Computed values

Crystal & Space group & Case & Theory & Remark & Result & observed \\
\hline
ZnBa$_{2}$S$_{3}$ & Pnma & +1.6% isotropic strain within the (001) plane & DFT (PBEsol) & - & calculated smallest direct gap 1.802 eV & unstrained ZnBa2S3 (Pnma): band gap 3.18 eV (powder, optical absorption spectrum) \\
B8 magnesium telluride & - & +1% [11$\bar{2}$0] uniaxial strain & hybrid DFT (HSE06) & - & electron effective mass 0.27 m_e & - \\
Sr2LuBiO6 & C2/m & - & DFT (PBEsol) & doubtful: two programs disagree under PBEsol & calculated band gap 1.79 eV & - \\
Te$_{2}$Se & R3m & at p = 1 GPa & HSE06+D3 & - & volume change -4.268 % & - \\